Formula  Symmetry  System  Functional  Remark  Result  measured
AlSiCN  #156  vanadium-for-silicon substitution, substituted fraction x = 1/18  LDA  -  calculated widest gap near the Fermi level 1.896 eV; calculated gap between filled and empty levels 0.000 eV  -
ordered Ba0.25Ca0.75Se  #194  -  HSE06  -  calculated widest gap near the Fermi level 2.765 eV; calculated gap between filled and empty levels 2.765 eV  -
zircon-type lutetium vanadate  -  -  DSH  -  calculated widest gap near the Fermi level 5.970 eV; calculated gap between filled and empty levels 5.970 eV  band gap = 3.76 eV (optical absorption)
LiCO2  #14  point defect B(C), substituted fraction x = 1/8  TASK  -  calculated widest gap near the Fermi level 1.807 eV; calculated gap between filled and empty levels 1.460 eV  -
fluorite ceric oxide  -  point defect O(i) (q = 0), supercell of 48 atoms  RS-DDH  -  calculated widest gap near the Fermi level 3.363 eV; calculated gap between filled and empty levels 3.363 eV  undoped CeO2 (cubic, Fm-3m): band gap = 3.2 eV
BaTeS3  Pnma  Sr substituting for Ba, 25% Sr  AM05  -  calculated widest gap near the Fermi level 1.834 eV; calculated gap between filled and empty levels 1.834 eV  -
Cu2ZnI4  I-42m  Ca substituting for Cu, 1 in 10  r2SCAN+D3(BJ)-ATM  -  calculated widest gap near the Fermi level 1.982 eV; calculated gap between filled and empty levels 0.000 eV  Cu2ZnI4 (I-42m): band gap = 3.1 eV (film, optical absorption)
Ag2SiS3  #14  point defect Pt(Ag) (4-fold site), x_Pt = 12.5%  DD-PBE0  -  calculated widest gap near the Fermi level 1.516 eV; calculated gap between filled and empty levels 1.516 eV; net spin moment of the cell 1 μB; largest spin moment on one atom 0.482 μB  -
HfSn2S3Se3  P3m1  -  DSH  -  calculated widest gap near the Fermi level 1.518 eV; calculated gap between filled and empty levels 1.518 eV  -
Sc2S3 (discandium trisulfide)  -  point defect Bi(S) (3-fold site) in a sheet, substituted fraction x = 1/21  TASK  -  calculated widest gap near the Fermi level 0.766 eV; calculated gap between filled and empty levels 0.000 eV  -
In2Ga2PAs3  Fmm2  neutral As-on-P antisite, 32-atom cell  RS-DDH  -  calculated widest gap near the Fermi level 0.615 eV; calculated gap between filled and empty levels 0.615 eV  -
MgZn7S4Se4  #156  point defect I(Se) (site 3 of 4), x_I = 8.33%  HSE06  -  calculated widest gap near the Fermi level 2.265 eV; calculated gap between filled and empty levels 0.000 eV  -
RbZnP  P63/mmc  -  M06-2X  -  calculated widest gap near the Fermi level 3.028 eV; calculated gap between filled and empty levels 3.028 eV  -
YSc6InN8  R3m  neutral In-on-Sc antisite (site 3 of 6), 48-atom cell  HSE06  -  calculated widest gap near the Fermi level 1.466 eV; calculated gap between filled and empty levels 1.466 eV  -
BaAuSbTe3  #11  -  PBEsol0  -  calculated widest gap near the Fermi level 1.166 eV; calculated gap between filled and empty levels 1.166 eV  -
braggite PdPt3S4  -  point defect Cl(S), substituted fraction x = 1/16  HSE06  -  calculated widest gap near the Fermi level 0.978 eV; calculated gap between filled and empty levels 0.000 eV  -
Hf3ZrS7Se  Pm  neutral S vacancy (site 4 of 7), 24-atom cell  DD-RSH-CAM  doubtful: a hybrid seldom loses a moment, so this one has probably kept a false state from its start  calculated widest gap near the Fermi level 1.155 eV; calculated gap between filled and empty levels 0.191 eV; net spin moment of the cell 0.000 μB; largest spin moment on one atom 0.025 μB  -
Ga7Te10  R32  C substituting for Ga (site 1 of 3), 1 in 14  r²SCAN  -  calculated widest gap near the Fermi level 0.504 eV; calculated gap between filled and empty levels 0.000 eV  -
Mg4SnSiO8  #12  point defect O(i) (q = 0), supercell of 28 atoms  DD-RSH-CAM+SOC  -  calculated widest gap near the Fermi level 6.327 eV; calculated gap between filled and empty levels 6.327 eV  -
NaH3O2  #61  point defect V(Na) (q = 0), supercell of 48 atoms  LC-ωPBE  -  calculated widest gap near the Fermi level 5.270 eV; calculated gap between filled and empty levels 5.124 eV; net spin moment of the cell 1 μB  -
In3GaTeSe3  #31  -  OFR2  -  calculated widest gap near the Fermi level 0.621 eV; calculated gap between filled and empty levels 0.621 eV  -
Ta2O5  Cmmm  -  WC  -  calculated widest gap near the Fermi level 2.192 eV; calculated gap between filled and empty levels 2.192 eV  Ta2O5 (phase not stated): band gap = 3.9 eV
In2AlGa13Sb16  #38  -  HSE06  -  calculated widest gap near the Fermi level 0.701 eV; calculated gap between filled and empty levels 0.701 eV  -
cubic trizinc dinitride  -  point defect Cu(Zn), substituted fraction x = 1/24  HSE06  -  calculated widest gap near the Fermi level 0.886 eV; calculated gap between filled and empty levels 0.000 eV  Zn3N2 (cubic anti-bixbyite, Ia-3): optical gap = 1.31 eV (film, optical transmittance and reflectance)